DFT results

## RuTa2O7 [Pnma]
r2SCAN+rVV10 results
net magnetic moment: 0.00 μB/atom

## Nb₃Al₃C [Fd3̄m, No. 227]
r2SCAN meta-GGA results
net magnetic moment: 0.00 μB/atom

## zinc-blende LiBr
r2SCAN meta-GGA results
volume: 25.0 Å³/atom
experiment: LiBr (Fm-3m): volume = 20.81 Å³/atom (diffraction)

## Fe₃NS₂ [Imm2, No. 44]
r2SCAN meta-GGA results
bulk modulus: 87 GPa